| compound | space group | case | method | remark | result | expt. |
|---|---|---|---|---|---|---|
| (001)-oriented PbSnSe2 surface | No. 65 | film 15.1 angstroms in thickness | r2SCAN+rVV10 | - | VBM depth below vacuum 4.1 eV | - |
| FeCoPt5Ni3 | No. 8 | - | GGA-PBEsol | - | electronic density of states near the Fermi level (within about 0.4 eV) 1.188 states/eV per atom; spin polarisation near the Fermi level -36.88 %; largest atomic spin magnetic moment 3.001 Bohr magnetons; energy relative to the composition-weighted average of Co2Pt5Ni3 and Fe2Pt5Ni3 in their C2/m forms 1.150 meV atom⁻¹ | - |
| HfCuGaAl | No. 47 | neutral Cu antisite on the Ga site, 32 atoms per supercell | r²SCAN | - | mean outward relaxation of the nearest neighbours around the defect -0.041 Å; maximum host-atom displacement 0.121 Å | - |
| Au4In2SnSb | No. 25 | - | MS0 | - | electronic density of states near the Fermi level (within about 0.4 eV) 0.355 states/eV per atom | - |
| Ba5Au2Ga | No. 140 | - | HSEsol | - | electronic density of states near the Fermi level (within about 0.4 eV) 0.841 states/eV per atom | - |
| (010)-oriented Nb3WMo2 surface | No. 8 | film 8.0 angstroms in thickness | BEEF-vdW | - | electronic density of states near the Fermi level (within about 0.2 eV) 1.048 states/eV per atom | - |
| Sr4GeSeI2 | No. 10 | neutral I vacancy (site 2 of 2), 32 atoms per supercell | r2SCAN+D3(BJ)-ATM | - | net spin magnetisation per cell 1 Bohr magnetons; largest atomic spin magnetic moment 0.034 Bohr magnetons | - |
| Pd3Al | No. 140 | - | EAM (force field) | doubtful | longitudinal sound speed in the polycrystalline material 4.713 km s⁻¹; vt (polycrystal) 2.138 km s⁻¹; elastic Debye temperature θD 289.9 K | - |
| K2Pd3Te4 | Fmmm | (001) surface, 6.7 Å film | LDA | - | VBM depth below vacuum 3.7 eV | - |
| Cs2NH5 | No. 8 | - | HSE | - | unit cell dimension a 10.41 Å; cell parameter along the b axis 4.475 Å; c 7.400 Å; mass density 2.769 g/cm^3; average nearest-neighbor distance ⟨dNN⟩ 1.786 Å; β (conventional cell) 97.63 degrees | - |
| Ni3Fe2Pt | No. 1 | - | PBEsol+DMFT | - | maximum dynamically screened moment of a d shell in the paramagnetic state 2.451 Bohr magnetons; largest instantaneous d-shell moment m_inst 2.719 Bohr magnetons | - |
| LaRhSiN | No. 129 | - | r2SCAN+SOC | - | electronic density of states near the Fermi level (within about 0.2 eV) 0.331 states/eV per atom | - |
| MgZn5S4Se2 | No. 8 | neutral Se antisite on the Zn site (site 5 of 5), 24 atoms per supercell | r2SCAN+D4 | - | theoretical maximum gap around the Fermi energy 0.704 eV; theoretical gap between the highest occupied and lowest unoccupied levels 0.704 eV | - |
| CsClF2 | No. 12 | neutral F vacancy, 32 atoms per supercell | HSE | - | theoretical gap between the highest occupied and lowest unoccupied levels 3.341 eV; net spin magnetisation per cell 1 Bohr magnetons; largest atomic spin magnetic moment 0.472 Bohr magnetons | - |
| VCo6Ge | No. 123 | - | r2SCAN+rVV10 | doubtful | electronic density of states near the Fermi level (within about 0.4 eV) 0.880 states/eV per atom; spin polarisation near the Fermi level -55.50 %; largest atomic spin magnetic moment 1.747 Bohr magnetons | - |
| Ge2SbSe3 | No. 11 | 2D form, 2L | r2SCAN+rVV10 | - | average nearest-neighbor distance ⟨dNN⟩ 2.530 Å; vertical distance between the top and bottom atoms 11.45 Å; average layer-to-layer distance 6.301 Å | - |
| epsilon-indium sulfide | - | - | HISS | - | theoretical maximum gap around the Fermi energy 2.174 eV; theoretical gap between the highest occupied and lowest unoccupied levels 2.174 eV | In2S3 (beta, tetragonal, I41/amd): band gap 2.0 eV (single crystal, optical absorption) |
| MgGe2I6 | No. 12 | 2D form, 1 monolayer | HSE | - | theoretical minimum direct energy gap 3.133 eV | - |
| Mg2AgInS4 | Cm | - | r²SCAN | doubtful | hole effective mass mh* harmonically averaged over directions 0.942 mₑ | - |
| CdZn7SeTe7 | No. 1 | Bi substituting for Te (site 2 of 7), substituted fraction x = 1/14 | HSE | - | theoretical maximum gap around the Fermi energy 1.233 eV; theoretical gap between the highest occupied and lowest unoccupied levels 0.000 eV | - |
| (001)-oriented BaPd4B surface | No. 62 | film 17.9 angstroms in thickness | r²SCAN | - | surface formation energy 1.0 J/m2 | - |
| MgTe (magnesium telluride) | No. 136 | (100) face, film 7.8 angstroms in thickness | HSE | - | VBM depth below vacuum 6.4 eV | - |
| MgAl2Se4 | No. 166 | 2D form, 1 monolayer | rVV10 | - | electron affinity (EA) 4.0 eV | - |
| PtAu4Ag4 | No. 139 | - | EAM (force field) | - | GH 35.77 GPa; Young's modulus (Voigt–Reuss–Hill average) 99.41 GPa; elastic stiffness constant C11 218.2 GPa; elastic stiffness constant C12 103.2 GPa; elastic stiffness constant C13 134.8 GPa; elastic stiffness constant C33 170.0 GPa | - |
| SnZn3S4 | No. 215 | - | r²SCAN | - | me* 0.39 mₑ | - |
| V2SnO6 | P-31m | neutral Sn interstitial, 27-atom cell | AM05 | doubtful: the result may owe much to the strain of another method's geometry | net spin magnetisation per cell 5.682 Bohr magnetons; largest atomic spin magnetic moment 0.830 Bohr magnetons | - |
| (100)-oriented La4Ag3Sn surface | No. 139 | film 13.5 angstroms in thickness | vdW-DF3-opt2 | - | work function φ 3.4 eV | - |
| V2SeS3H2 | No. 6 | - | RPA@r2SCAN | - | formation energy from the elements -0.7 eV atom⁻¹ | - |
| RbI3 (rubidium triiodide) | No. 62 | (001) face, film 14.7 angstroms in thickness | HSE | - | theoretical minimum direct energy gap 2.940 eV | - |
| Cu3Au-type VPt3 | - | Mg substituting for Pt, 4.17% Mg doping | PBEsol+SOC | doubtful: the k-mesh, or the interpolation on it, may be too coarse | net spin magnetisation per cell 11.6 Bohr magnetons | - |
| Ba5GaSi2 | No. 140 | neutral interstitial Si, 32 atoms per supercell | GGA-PBEsol | - | electronic density of states near the Fermi level (within about 0.4 eV) 0.808 states/eV per atom | - |
| Ba4SiCl4 | C2/m | - | PET-MAD-S 1.6+D3(BJ) (machine-learned potential) | - | bulk elastic modulus 20 GPa | - |